{"compound": "cubic Li₂PdIn", "space_group": "F4̄3m", "method": "PBE", "DOS within ~0.2 eV of EF [states/eV per atom]": 0.369, "avg. Fermi velocity vF [10⁵ m/s]": 8.887}
{"compound": "tetragonal GdRu₄B₄", "space_group": "P4₂/n", "method": "PBE+U", "theoretical lowest unoccupied minus highest occupied band energy on the Brillouin-zone sampling grid (can exceed the band gap, 0 if smaller than 0.1 eV) [eV]": 0.00}
{"compound": "hexagonal elemental antimony", "space_group": "P6₃/mmc", "method": "rev-vdW-DF2", "remark": "doubtful", "relative total energy (R3̄m phase taken as zero) [meV atom⁻¹]": 199.8}
{"compound": "trigonal MnCd₄S₅", "space_group": "P3m1", "method": "PBE", "formation enthalpy [eV atom⁻¹]": -0.62}
{"compound": "hexagonal iron diboride", "space_group": "P6/mmm", "system": "under uniaxial strain of +2.4% in the [0001] direction", "method": "WC", "total magnetic moment per atom [μ_B/atom]": 0.22}
{"compound": "trigonal PdNiBi₂", "space_group": "P3̄m1", "method": "RPBE", "DOS within ~0.2 eV of EF [states/eV per atom]": 0.606, "avg. Fermi velocity vF [10⁵ m/s]": 6.408}
{"compound": "wurtzite indium monoantimonide", "space_group": "P6₃mc", "observed": "InSb (zincblende, F-43m): shear modulus 24.2 GPa (isotropic polycrystal average), Young's modulus 61.9 GPa (isotropic polycrystal average)", "method": "revPBE+D3(BJ)", "remark": "doubtful", "Hill shear modulus [GPa]": 17.50, "aggregate Young's modulus Y (VRH) [GPa]": 46.31, "elastic stiffness constant C11 [GPa]": 67.87, "elastic stiffness constant C12 [GPa]": 37.24, "elastic stiffness constant C13 [GPa]": 23.96, "elastic stiffness constant C33 [GPa]": 87.11}
{"compound": "Sr3Si2P4", "space_group": "C2/c", "system": "on the lattice of Sr3Si2As4", "method": "PBEsol", "hole eff. mass (directional harmonic avg.) [m0]": 1.496}
{"compound": "SnSrTi2O6", "space_group": "Fm-3m", "method": "LDA", "effective mass of electrons [m0]": 0.56}
{"compound": "Rh2O3", "space_group": "R-3c", "system": "+3% biaxial strain in the (0001) plane", "observed": "unstrained Rh2O3 (III, Pbca): band gap 1.2 eV", "method": "PW91", "theoretical Eg (direct) [eV]": 0.543}
{"compound": "tetragonal CsGaRe₂O₆", "space_group": "P4/mmm", "system": "-3% biaxial strain parallel to (001), zero out-of-plane strain", "method": "PBEsol", "DOS within ~0.2 eV of EF [states/eV per atom]": 0.540, "DOS spin polarization near EF [%]": -30.54, "half-trace of the in-plane stress tensor (compression negative) [GPa]": -15.02}
{"compound": "kyanite (Al₂SiO₅)", "system": "at 4.5 gigapascals", "method": "PBEsol", "effective mass of electrons [m0]": 0.41}
{"compound": "double perovskite Cs₂AgInF₆", "space_group": "Fm3̄m", "method": "PBEsol", "volume [Å3/atom]": 18.3}
{"compound": "hexagonal caesium", "space_group": "P6₃/mmc", "observed": "Cs (Im-3m): volume 111.66 Å³/atom (78 K, diffraction)", "method": "PBE+D4", "volume [Å3/atom]": 118.6}
{"compound": "trigonal ReSeTe", "space_group": "P3̄m1", "method": "RPBE", "DOS within ~0.2 eV of EF [states/eV per atom]": 0.757}
{"compound": "Rb3Ca2Cl7", "space_group": "I4/mmm", "system": "-1% biaxial strain in the (110) plane", "method": "PBEsol", "strain along the (110) plane normal [%]": 0.899}
{"compound": "orthorhombic MoCo₂B₄", "space_group": "Immm", "observed": "volume 8.34 Å³/atom (diffraction)", "method": "PET-MAD-S 1.6 (machine-learned potential)", "volume [Å3/atom]": 8.0}
{"compound": "hexagonal Ta₂Nb₂CrWN₆", "space_group": "P6̄", "method": "PET-OMat-S (machine-learned potential)", "elastic stiffness constant C44 [GPa]": 133.7, "Poisson's ratio (Hill)": 0.304, "longitudinal sound speed in the polycrystalline material [km/s]": 6.395, "transverse wave speed cT in a polycrystalline solid [km/s]": 3.395, "Debye temperature ΘD from the average sound velocity [K]": 506.2}
{"compound": "hexagonal cadmium monosulfide", "system": "in the HgS lattice", "observed": "unstrained CdS (P63mc): band gap 2.45 eV (298 K)", "method": "HSEsol", "theoretical energy band gap [eV]": 1.98}
{"compound": "monoclinic SnGe₃Se₂Te₂", "space_group": "Pm", "method": "r2SCAN+rVV10", "hole eff. mass (directional harmonic avg.) [m0]": 0.214}
{"compound": "monoclinic NbMo₃N₄", "space_group": "P2/m", "system": "under uniaxial strain of -1% in the [001] direction", "method": "PET-OMat-S (machine-learned potential)", "volume [Å3/atom]": 10.3}
{"compound": "ilmenite-type sodium metabismuthate", "system": "at 3 gigapascals", "method": "HSE06@PBE", "theoretical Eg (direct) [eV]": 2.657}
{"compound": "trigonal WTiSTe₃", "space_group": "P3m1", "method": "rev-vdW-DF2", "DOS within ~0.2 eV of EF [states/eV per atom]": 0.432}
{"compound": "Cd3MnTe4", "space_group": "Pmm2", "system": "+3% biaxial strain in the (001) plane", "method": "r2SCAN", "a [Å]": 4.733, "cell parameter along the b axis [Å]": 9.473, "lattice parameter c [Å]": 6.214, "crystal density [g/cm3]": 5.379, "average nearest-neighbor distance [Å]": 2.806, "minimum first-shell coordination distance d_min of Te [Å]": 2.758}